{"formula": "monoclinic neodymium phosphate", "experimental value": "static permittivity = 10.3 (ceramic, microwave frequency)", "xc": "r2SCAN0", "static k value": 10.1}
{"formula": "NaLuS2", "sg": "R-3m", "experimental value": "volume = 21.69 Å³/atom (300 K, diffraction)", "xc": "r2SCAN+rVV10", "volume per atom [Å^3/atom]": 21.3}
{"formula": "hexagonal close-packed thulium", "experimental value": "a = 3.538, c = 5.551 Å (hcp, 298 K)", "xc": "vdW-DF3-opt2", "cell length a [Å]": 3.509, "cell parameter along the c axis [Å]": 5.445}
{"formula": "Rh₃Th", "sg": "No. 221", "xc": "optB86b-vdW", "net magnetization [μB per atom]": 0.00}
{"formula": "zirconium dodecaboride (ZrB₁₂)", "sg": "No. 225", "experimental value": "volume = 7.82 Å³/atom (293 K, diffraction)", "xc": "rVV10", "volume per atom [Å^3/atom]": 7.8}
{"formula": "BaPd(IO3)4", "sg": "P1", "case": "on the r2SCAN structure", "experimental value": "band gap = 1.97 eV (UV-vis diffuse reflectance)", "xc": "G0W0 from r2SCAN", "calculated smallest direct band-gap energy Eg,dir [eV]": 4.15}
{"formula": "perovskite TiYO₃", "sg": "No. 62", "experimental value": "saturation moment per atom = 0.16 μB (orthorhombic GdFeO3-type perovskite, single crystal, magnetometry)", "xc": "HSEsol", "net magnetization [μB per atom]": 0.20}
{"formula": "B-type samarium oxide", "experimental value": "volume = 14.97 Å³/atom (diffraction)", "xc": "PBE0", "volume per atom [Å^3/atom]": 14.9}
{"formula": "antifluorite lithium selenide", "experimental value": "a = 6.01 Å (cF12)", "xc": "DFT (PBEsol)", "cell length a [Å]": 5.945}
{"formula": "Na2Ta4O11", "sg": "R-3c", "experimental value": "volume = 11.92 Å³/atom (293 K, diffraction)", "xc": "DFT (LDA)", "volume per atom [Å^3/atom]": 11.7}
{"formula": "CsCl-type TlBr", "sg": "Pm-3m", "experimental value": "refractive index = 2.418 (at 589 nm)", "xc": "r2SCANh", "remark": "of the electrons alone, at long wavelengths", "RI": 2.29, "linear birefringence": 0.000}
{"formula": "Sr₄V₂O₂₁Se₆", "sg": "No. 43", "experimental value": "a = 12.158, b = 25.161, c = 12.859 Å (296 K, diffraction, on the paper's own axes)", "xc": "AM05", "cell length a [Å]": 12.106, "lattice constant b [Å]": 25.879, "cell parameter along the c axis [Å]": 13.120}
{"formula": "tetragonal γ-lithium aluminate", "experimental value": "LiAlO2 (phase not stated): Debye temperature = 676 K (calorimetric, low-temperature heat capacity)", "xc": "vdW-DF-cx", "vL [km/s]": 7.85, "transverse sound velocity [km/s]": 4.35, "ΘD [K]": 653}
{"formula": "cesium tetrachlorocuprate (Cs₂CuCl₄)", "sg": "No. 62", "xc": "BEEF-vdW", "enthalpy of formation [eV per atom]": -1.56}
{"formula": "CoP3", "sg": "Im-3", "experimental value": "bulk modulus = 152 GPa (skutterudite)", "xc": "DFT (LDA)", "bulk elastic modulus [GPa]": 175}
{"formula": "sanmartinite (zinc tungstate)", "experimental value": "bulk modulus = 145 GPa (wolframite)", "xc": "DFT (PBE)", "bulk elastic modulus [GPa]": 129}
{"formula": "hexagonal tungsten carbide", "experimental value": "bulk modulus = 443 GPa (α-WC)", "xc": "DFT (PBE)", "bulk elastic modulus [GPa]": 386}
{"formula": "tin thiohypodiphosphate (Sn₂P₂S₆)", "sg": "No. 7", "experimental value": "volume = 22.86 Å³/atom (diffraction)", "xc": "optB88-vdW", "volume per atom [Å^3/atom]": 23.5}
{"formula": "lithium perchlorate (LiClO₄)", "sg": "No. 62", "experimental value": "volume = 11.91 Å³/atom (173 K, diffraction)", "xc": "PET-MAD (a learned potential that was trained on r2SCAN), at its own relaxed structure and not DFT's", "volume per atom [Å^3/atom]": 11.7}
{"formula": "cubic CaZrO3", "sg": "Pm-3m", "experimental value": "CaZrO3 (Pnma): formation enthalpy = -1766.9 kJ/mol, or -3.6625 eV/atom (298 K)", "xc": "PET-MAD (a learned potential that was trained on r2SCAN), at its own relaxed structure and not DFT's", "enthalpy of formation [eV per atom]": -3.40}
{"formula": "brucite Mg(OH)2", "sg": "P-3m1", "experimental value": "highest zone-centre phonon = 3698 cm⁻¹ (brucite, powder, FTIR)", "xc": "vdW-DF-cx", "remark": "without LO-TO splitting", "highest Γ-point phonon frequency [cm-1]": 3655}
{"formula": "RbH₃Se₂O₆", "sg": "No. 19", "xc": "r2SCAN0", "enthalpy of formation [eV per atom]": -1.08}
{"formula": "monoclinic perovskite bismuth manganite", "sg": "No. 15", "experimental value": "a = 9.569, b = 5.602, c = 9.879 Å (single crystal, 4.8 K, single-crystal X-ray diffraction, on the paper's own axes)", "xc": "r2SCANh", "cell length a [Å]": 9.555, "lattice constant b [Å]": 5.625, "cell parameter along the c axis [Å]": 9.867, "unit cell parameter beta [degrees]": 111.04}
{"formula": "zinc-blende CdTe", "sg": "F-43m", "experimental value": "electronic permittivity = 7.1 (zincblende, 300 K)", "xc": "DFT (PBE)", "optical dielectric constant": 9.05}